Simulation summary

Formula, Symmetry, Case, Theory, Remark, Result, experiment
TaNbN2, P-3m1, "O substituting for N (next to 6 Ta), 16.7% O", LDA (VWN), -, density of states within about 0.4 eV of the Fermi level 0.346 states/eV per atom, -
Au-Cu-Sn compound Au2CuSn4, "C2/m, #12", -, PET-OMAD-S (machine-learned potential), -, lowest optical phonon at the zone centre (negative if imaginary) 31.35 cm⁻¹, -
Cu2CrS4 (copper chromium sulfide), "I-42m, #121", "nanosheet, 3 monolayers", rVV10, -, calculated band gap 0.27 eV, -
VMnCo4Ga2, R-3m, -, DFT (r2SCAN), -, density of states within about 0.4 eV of the Fermi level 0.466 states/eV per atom; spin polarisation near the Fermi level 41.90 %; largest spin moment on one atom 3.300 μB, -
HfZrGe2O8, Imm2, -, SevenNet-0 (machine-learned potential), -, volume 11.4 Å³/atom, -
Heusler TiCu2Al, -, "Ge_Al, 1 in every 8 substituted", DFT (r2SCAN), -, lattice constant a 5.981 Å; mean distance from the doped site to its 8 nearest neighbours 2.622 Å; change in volume per atom -0.009 %, -
Pb3SnSe4 (lead tin selenide), "I4/mmm, #139", -, r²SCAN+rVV10, -, formation energy -0.61 eV/atom, -
Mg5Pd6Sn, P2/m, "Li substituting for Pd (next to 7 Mg, 6 Pd and 1 Sn), 1 in 12", HISS, -, density of states within about 0.4 eV of the Fermi level 0.291 states/eV per atom, -
WMo3S6Te2, P-6m2, "Nb substituting for Mo (next to 6 S), 1 in 9", rVV10, -, calculated gap between filled and empty levels 0.000 eV, -
Ta10Nb, C2/m, -, hybrid DFT (HSE06), -, calculated band gap 0.00 eV, -
ThCr2Si2-type LaCo2P2, "I4/mmm, #139", -, DFT (LDA), doubtful: the smearing may have much effect on the result, largest spin moment on one atom 0.000 μB, "ordered moment = 0.4 μB (tetragonal, for Co)"
Nb7AlB6 (niobium aluminum boride), "P-1, #2", two solute atoms near each other, PET-MAD-S 1.6 (machine-learned potential), -, interaction energy of the pair (negative for attraction) 0.065 eV, -
Pd-Ag compound Pd4Ag5, "I4/mmm, #139", "Cd_Ag (next to 6 Ag and 6 Pd), 1 in every 15 substituted", DFT (r2SCAN), doubtful, density of states within about 0.4 eV of the Fermi level 0.403 states/eV per atom, -
Sr2AgGa3Ge4 (strontium silver gallium germanide), "P-4m2, #115", "neutral Ga_i, supercell size: 30 atoms", DFT (r2SCAN), -, density of states within about 0.4 eV of the Fermi level 0.266 states/eV per atom, -
SnPt3SSe7, "P3m1, #156", "neutral Va_Se (site 5 of 7), supercell size: 48 atoms", r²SCAN+D3(BJ), -, density of states within about 0.4 eV of the Fermi level 0.194 states/eV per atom, -
Rh-Pt compound RhPt8, "I4/mmm, #139", "Al_Pt (next to 11 Pt and 1 Rh), 1 in every 24 substituted", r²SCAN+SOC, -, density of states within about 0.4 eV of the Fermi level 1.256 states/eV per atom, -
Co5Ga4Al, P4/mmm, "(110) surface, 6.0 Å film", DFT (r2SCAN), doubtful: it includes the strain energy of another functional's geometry, surface energy 1.85 J/m2, -
MgCd3Se4, P3m1, "Sb substituting for Se (site 1 of 4), 1 in 16", r²SCAN+D4, "doubtful: the moment doesn't fit the electron count, so bands are partly filled on this k-mesh", net spin moment of the cell 0.778 μB; largest spin moment on one atom 0.249 μB, -
Sr-Ga-Bi compound Sr5Ga2Bi, "I4/mcm, #140", -, hybrid DFT (HSE06), -, bulk modulus 25 GPa, -
HfFeGe (hafnium iron germanide), "P4/nmm, #129", "(100) surface, 9.6 Å thick layer", DFT (r2SCAN), -, magnetic moment 0.72 μB/atom, -
Ag2F5 (silver fluoride), "C2/c, #15", -, SevenNet-0 (machine-learned potential), -, volume 15.9 Å³/atom, Ag2F5 (P-1): volume = 13.96 Å³/atom (diffraction)
Si2N2O, "Cmc2_1, #36", "Se_O, 1 in every 12 substituted", DFT (LDA), doubtful: it includes the strain energy of another functional's geometry, substitution energy 5.14 eV, -
Li2PtF6 (lithium platinum fluoride), "P4_2/mnm, #136", "(100) surface, 9.3 Å thick layer", optB86b-vdW, -, ionization potential 8.15 eV, -
Ti2Mo3S10, Cm, "sheet, 1 layer", r²SCAN+D3(BJ), -, electron affinity 6.21 eV, -